Simulation summary

When a (11-20) slab of NbWCN [P3m1] (d_slab = 8.8 Å) is calculated with GGA-PBE, the work function is 4.34 eV.
We ran r²SCAN on the (11-20) surface of delafossite PdCoO2 [R-3m] (5.6 Å film) and found that its work function is 4.81 eV. Measurements on PdCoO2 (R-3m) find a work function of 7.8 eV (single crystal, (0001) face, scanning tunnelling microscopy).
We ran r²SCAN on a sheet of TaS2 and found that its work function is 5.16 eV.
When a (010) slab of HfTiC2 (hafnium titanium carbide) [Pmmn] (d_slab = 4.5 Å) is calculated with GGA-PBEsol, the work function is 3.40 eV.